Experiment gives Co (fcc, Fm-3m) a work function of 5 eV. Within DFT-HSE06, the (111) surface of Co [Fm-3m] (8.0 Å film) (remark: doubtful) is found to have a work function of 4.53 eV. Within DFT-PBEsol, the barium silver bismuth arsenide Ba2Ag4BiAs3 [P-4m2] (remark: doubtful) is found to have a density of states within about 0.4 eV of the Fermi level of 0.258 states/eV per atom. Within MS0, sulfur replacing tellurium (next to 1 Ge and 2 Sb) in a sheet of GeSbTe3 (doped with 8.33% sulfur) (remark: doubtful) is found to have a work function of 5.12 eV. Within B1WC, BaSrSI2 [P1] is found to have a computed band gap of 3.84 eV. Within DFT-r2SCAN, intermetallic VNi(110) [P4/nmm] (10.4 Å slab) is found to have a density of states within about 0.2 eV of the Fermi level of 0.968 states/eV per atom. Within DFT-HSE06, the cesium palladium telluride Cs2PdTe2 [Immm] is found to have a lattice constant a of 4.098 Å, a lattice constant b of 8.419 Å, a lattice constant c of 11.33 Å, a density of 5.332 g/cm³, a mean distance to the nearest neighbour of 3.142 Å and a shortest distance between two atoms of 2.667 Å. The (11-20) surface of GaB3N3P [P3m1] (5.8 Å film) was studied in DFT-HSE06, where its computed smallest direct gap equals 1.839 eV. Within MS1, LaFeCN(100) [P4/nmm] (9.0 Å slab) is found to have a work function of 2.79 eV. In the lab, IrF3 (R-3c) shows a volume of 12.13 Å³/atom (diffraction). IrF3 [R-3c] was studied in DFT-r2SCAN, where its volume equals 12.1 Å³/atom. Within MACE-MPA-0 (machine-learned potential), a neutral rubidium vacancy defect in ordered RbMg0.5Cd0.5F3 [P4/mmm] (40-site supercell, all Δμ = 0 relative to the elemental phases) is found to have a formation energy of 4.98 eV. Within DFT-r2SCAN, intermetallic Y4AgIn(110) [P4/mmm] (5.0 Å slab) is found to have a mean distance to the nearest neighbour of 3.091 Å, a distance between the film's outermost nuclei of 2.799 Å and a shortest distance between two atoms of 2.939 Å. Phosphorus replacing germanium (next to 1 Ge, 1 Si and 2 Sn) in ordered Sn0.4Si0.2Ge0.4 [Cm] (doped with 6.25% phosphorus) was studied in DFT-HSE06, where its density of states within about 0.4 eV of the Fermi level equals 0.148 states/eV per atom. The (001) surface of V3WCr [C2/m] (5.8 Å film) was studied in DFT-HSE06 (remark: doubtful: it includes the strain energy of another functional's geometry), where its surface energy equals 3.17 J/m2. Within PET-OMat-S+D3(BJ) (machine-learned potential), the strontium gallium aluminum selenide SrGaAlSe4 [P4/nbm] is found to have a formation energy of -1.15 eV/atom. Within DFT-HSE06, ordered Mg0.2Hg0.4Zn0.4Te(11-20) [R3m] (4.5 Å slab) is found to have a computed band gap of 2.66 eV. Within rev-vdW-DF2, a neutral selenium vacancy defect (site 4 of 5) in NbW3S3Se5 [Pm] (24-site supercell, all Δμ = 0 relative to the elemental phases) (remark: doubtful: it includes the strain energy of another functional's geometry) is found to have a formation energy of 2.69 eV. Within DFT-r2SCAN, LaIr2SiGe [I2_12_12_1] is found to have a computed band gap of 0.00 eV. Within DFT-HSE06, the (100) surface of Ru2PtAl3 [Cmmm] (8.4 Å film) (remark: doubtful: it includes the strain energy of another functional's geometry) is found to have a surface energy of 2.53 J/m2. Within DFT-r2SCAN, a neutral Hf vacancy (8-fold site) in Hf2NiSi2 [C2/m] (30-atom cell, from the pure elements) is found to have a formation energy of 3.95 eV. Within rMS-RPBEl, a neutral oxygen interstitial defect in intermetallic Mg3PtPd2Zn3 [P-62m] (27-atom supercell) is found to have a density of states within about 0.4 eV of the Fermi level of 0.297 states/eV per atom. intermetallic NiSnBi(11-20) [R-3m] (4.2 Å slab) was studied in DFT-PBEsol, where its work function equals 4.30 eV. ordered Ga0.4Al0.6(10-11) [R-3m] (10.0 Å slab) was studied in HISS, where its computed band gap equals 0.00 eV. K3WS4 [I-43m] was studied in r2SCAN-L, where its density of states within about 0.4 eV of the Fermi level equals 0.564 states/eV per atom. TiVO4 [Imm2] was studied in LDA+U, where its largest spin moment on one atom equals 0.833 μB.